DFT results

HSE06 gives Ge1 Ni2 Si1 Ti2 (P21/m, no. 11) (2/2 superlattice) a formation energy from the elements of -0.81 eV per atom.
r2SCAN+rVV10 predicts that MnS2 (P-3m1) has a formation energy from the elements of -0.86 eV per atom. Experimentally, MnS2 (Pa-3) has a formation enthalpy of -210 kJ/mol (298 K, thermochemical tables).
PBEsol predicts that Bi1 Cs1 Te2 (R3m, no. 160) has a formation energy from the elements of -0.61 eV per atom.
SevenNet-l3i5 (machine-learned potential) predicts that Pt1 Sb1 Yb1 (F-43m, no. 216) has a formation energy from the elements of -0.97 eV per atom.
PBEsol gives Cd2 Ga1 Mg1 (Cmcm, no. 63) a formation energy from the elements of -0.04 eV per atom.
PBEsol predicts that Cr1 Cu2 Sb1 Te4 (R-3m, no. 166) (2/2 superlattice) has a formation energy from the elements of 0.18 eV per atom.
LDA predicts that Ag3 Cu3 In2 (R-3m, no. 166) (2/2 superlattice) (remark: doubtful: it includes the strain energy of another functional's geometry) has a formation energy from the elements of 0.07 eV per atom.
PBEsol gives Al2 As1 Ga1 In1 P1 Sb2 (P1, no. 1) (2/2 superlattice) a formation energy from the elements of -0.22 eV per atom.